DFT results

Q: What does vdW-DF3-opt2 give for CaFeSi2O6 (C2/c)?
A: The spin moment of Fe is 3.39 μB.

In the lab, Fe2Mo3O8 (P63mc) shows an ordered moment of 4.61 μB (hexagonal polar, for Fe, 1.7 K, neutron powder diffraction).
Q: What does AM05 give for Fe2Mo3O8 (P63mc)?
A: The spin moment of Fe is 3.23 μB and the spin moment of Mo is 0.06 μB.